DFT results

MACE-MPA-0 (machine-learned potential) run on hafnium molybdenum nitride HfMo2N3 in P-6m2 finished: ΔHf = -0.66 eV per atom
PBE+D3(BJ) run on indium gallium selenide InGaSe2 in R3m finished: hole eff. mass (directional harmonic avg.) = 0.121 mₑ
revPBE run on Cu in Fm-3m finished: density of electronic states g(E) within roughly 0.2 eV on either side of the Fermi level = 0.299 states/eV per atom, average Fermi velocity = 11.19 10⁵ m/s, G_VRH = 52.45 GPa, VRH-averaged elastic modulus E = 139.3 GPa, elastic stiffness constant C11 = 169.6 GPa, elastic stiffness constant C12 = 117.3 GPa; vs experiment: shear modulus 48 GPa (fcc), Young's modulus 120 GPa (293 K, soft), C11 169 GPa, C12 121 GPa (single crystal, 300 K)
r2SCAN run on WS2, sheet (remark: doubtful) finished: hole eff. mass (directional harmonic avg.) = 2.302 mₑ
PBEsol run on SrCoSeO2 in P4/mmm finished: largest local magnetic moment (spin contribution) = 1.974 Bohr magnetons
PET-OMat-S (machine-learned potential) run on tantalum chromium nitride TaCr5N6 in Cm finished: bulk modulus B = 336 GPa
PBE run on Ca2HfZrO6 in P4/mmm finished: mean atomic volume = 14.0 Å³ per atom
vdW-DF-cx run on ZrS2 (zirconium disulphide) in P-3m1, lattice parameters set to TiS2 values finished: density of electronic states g(E) within roughly 0.2 eV on either side of the Fermi level = 0.119 states/eV per atom
revPBE run on intermetallic PtAu in P-6m2, +2.25% biaxial strain parallel to (0001) finished: mean atomic volume = 17.6 Å³ per atom
PBEsol run on strontium aluminum tin hydride SrAlSnH in P3m1 finished: θD from the mean sound velocity = 322.4 K
RPBE run on SnO (tin(II) oxide), freestanding sheet finished: theoretical minimum direct band gap = 2.917 eV
PBEsol run on CaIrO3-type sodium magnesium trifluoride, initial space group Cmcm finished: mean atomic volume = 11.1 Å³ per atom; vs experiment: NaMgF3 (Pnma): volume 11.29 Å³/atom (diffraction)
r2SCAN+rVV10 run on Ge2S5SbSc in P3m1 finished: ρ = 4.104 g/cm3, mean NN distance = 2.616 Å, unit-cell parameter a = 3.796 Å, length of lattice vector c = 15.31 Å, average distance from the S site to its first coordination shell = 2.661 Å
HSE06@PBE run on Ga3NSe3 in P-62m, 3 GPa finished: theoretical VBM–CBM gap = 1.10 eV
r2SCAN run on indium aluminum phosphide In2AlP3 in P3m1 finished: lowest zone-center optical phonon frequency (negative if imaginary) = 52.20 cm-1
PBEsol run on SiC in P63mc, +0.5% biaxial strain in the (0001) plane finished: E_strain = 0.929 meV per atom, average of the two in-plane principal stresses (tension taken as positive) = 2.922 GPa
r2SCAN run on BiMg2O12Sb3 in Cmm2 finished: unit-cell parameter a = 6.646 Å, unit cell dimension b = 6.674 Å, length of lattice vector c = 9.397 Å, ρ = 6.494 g/cm3, mean NN distance = 1.997 Å
PET-MAD-S 1.6 (machine-learned potential) run on cesium copper bismuth fluoride Cs2CuBiF6 in P4/mmm finished: ΔHf = -2.43 eV per atom
r2SCAN+rVV10 run on lead platinum sulfide PbPtS4 in P-3m1 (remark: doubtful: it relaxed to a cell whose proportions differ from the given one's by over 8%) finished: theoretical VBM–CBM gap = 0.23 eV
PBE run on ZnIn2S4, sheet, +1.2% biaxial strain in its plane finished: E_strain = 2.289 meV per atom, average in-plane stress σ2D (+ tensile, − compressive) = 1.909 N/m
PBEsol run on kalsilite (AlKO4Si) in P63, -2% biaxial strain parallel to (0001) (remark: without LO-TO splitting) finished: maximum zone-center phonon frequency (no LO-TO splitting) = 1096 cm-1
LDA run on AlAsGaN in Pmm2, lattice parameters set to GaAlNP values finished: density of electronic states g(E) within roughly 0.2 eV on either side of the Fermi level = 0.145 states/eV per atom
PBE run on La4N2O3 in Pnnm finished: theoretical minimum direct band gap = 2.310 eV
PBEsol run on Ta2HfW2C5 in C2/m finished: ΔHf = -0.43 eV per atom
r2SCAN+D3(BJ) run on In5Ga3Te8 in P3m1 finished: hole eff. mass (directional harmonic avg.) = 0.184 mₑ
optB88-vdW run on NaBr in Fm-3m, on the lattice of AgBr finished: theoretical VBM–CBM gap = 4.53 eV; vs experiment: unstrained NaBr (Fm-3m): band gap 7.1 eV
HSE06@PBE run on magnesium cadmium zinc sulfide Mg3CdZn2S6 in P3m1 finished: theoretical minimum direct band gap = 2.866 eV
PBE run on hafnium zirconium nitride Hf3Zr2N5 in C2/m finished: ΔHf = -1.76 eV per atom
LDA run on lead titanium niobium oxide Pb2TiNbO6 in P4/mmm, [110] axis strained uniaxially by -4.5% finished: theoretical VBM–CBM gap = 0.00 eV
PET-MAD-S 1.6 (machine-learned potential) run on Li6GeWS8 in P-42m finished: mean atomic volume = 26.7 Å³ per atom
PBE run on lanthanum niobium selenide LaNbSe4 in I41/a, -1% biaxial strain parallel to (001) finished: E_strain = 1.353 meV per atom, average of the two in-plane principal stresses (tension taken as positive) = -0.698 GPa
PBE0@PBE run on Li2SrGeS4 in I-42m, +1.6% biaxial strain in the (001) plane finished: theoretical minimum direct band gap = 3.872 eV; vs experiment: unstrained Li2SrGeS4 (tetragonal, I-42m): band gap 3.75 eV